DFT results

rhombohedral sodium tantalate (NaTaO3) (space group R3c)
functional: GGA-PBE
V/N: 12.1 Å³ per atom
observed: NaTaO3 (Pnma): volume = 12.54 Å³/atom (diffraction)